First-principles data

We ran r2SCAN+U+rVV10 on monoclinic CdInVCl6 in C2 and found that its atomic volume is 27.1 Å³/atom. When orthorhombic La3Ag2Ga3 in Cmcm is calculated with DFT (r2SCAN), the atomic volume is 24.9 Å³/atom. We ran DFT (r2SCAN) on tetragonal CaZrPd2 in P4/mmm and found that its atomic volume is 20.6 Å³/atom. We ran DFT (r2SCAN) on monoclinic Ba3AuIn2 in C2/c and found that its atomic volume is 38.8 Å³/atom. We ran DFT (r2SCAN) on orthorhombic Ag2ZnAl in Pmm2 and found that its atomic volume is 16.0 Å³/atom. When triclinic C11H11N5O4 in P-1 is calculated with r2SCAN+rVV10, the atomic volume is 9.2 Å³/atom. We ran DFT (r2SCAN) on hexagonal SrPdZn in P-6m2 and found that its atomic volume is 24.0 Å³/atom. We ran r2SCAN+rVV10 on monoclinic Rb5UTe5 in C2/m and found that its atomic volume is 46.1 Å³/atom. We ran DFT (r2SCAN) on hexagonal Y10RuAl3 in P63/mmc and found that its atomic volume is 27.5 Å³/atom. Experiment gives it a volume of 27.28 Å³/atom (293 K, diffraction). When triclinic CeFeSi2 in P-1 is calculated with DFT (r2SCAN), the atomic volume is 17.1 Å³/atom. We ran r2SCAN+rVV10 on tetragonal La4YBi5 in I4/m and found that its atomic volume is 35.3 Å³/atom. We ran DFT (r2SCAN) on tetragonal Zr2RhPt9 in P4/mmm and found that its atomic volume is 15.9 Å³/atom. We ran DFT (r2SCAN) on rhombohedral YAgAu4Al2 in R-3m and found that its atomic volume is 18.9 Å³/atom. When tetragonal Ra2Cu3O4Cl2 in I4/mmm is calculated with r2SCAN+U, the atomic volume is 20.8 Å³/atom. We ran r2SCAN+rVV10 on orthorhombic Sr5Sb2O2 in Ima2 and found that its atomic volume is 29.2 Å³/atom. When IrSn3Ge in C2/m is calculated with DFT (r2SCAN), the atomic volume is 22.5 Å³/atom.